LiCd2AlSe4 [I-4]; DFT-PBEsol (remark: without LO-TO splitting); top optical phonon 369 cm⁻¹
orthorhombic MgPb2SSe2 [Imm2], fixed Pb2CdSSe2 cell; PET-MAD-S 1.6 (machine-learned potential) (remark: without LO-TO splitting); top optical phonon 205 cm⁻¹
tetragonal Ta-Ag compound Ta2Ag [I4/mmm]; DFT-PBEsol (remark: without LO-TO splitting); top optical phonon 177 cm⁻¹
Cu2SnSb [R-3m], on the lattice of Au2SnSb; DFT-PBEsol (remark: without LO-TO splitting); top optical phonon 107 cm⁻¹
rhombohedral Co-Pt-Al compound CoPt2Al4 [R-3m], under biaxial strain of -1.2% in the (0001) plane; MACE-MPA-0 (machine-learned potential) (remark: without LO-TO splitting); top optical phonon 330 cm⁻¹
orthorhombic La-Li-Zn-Al compound LaLiZn2Al [Imm2]; DFT-PBEsol (remark: without LO-TO splitting); top optical phonon 421 cm⁻¹
rhombohedral Cd5Mn3Se4Te4 [R3m]; MACE-MPA-0 (machine-learned potential) (remark: not the ground state; without LO-TO splitting); top optical phonon 212 cm⁻¹
hexagonal SSeW [P-6m2], strained +3.6% in shear between [1-100] and [0001]; SevenNet-0+D3(BJ) (machine-learned potential) (remark: without LO-TO splitting); top optical phonon 400 cm⁻¹ [measured: SSeW (Janus 2H-type monolayer, P3m1): highest zone-centre phonon 423 cm⁻¹ (monolayer, 10 K, Raman)]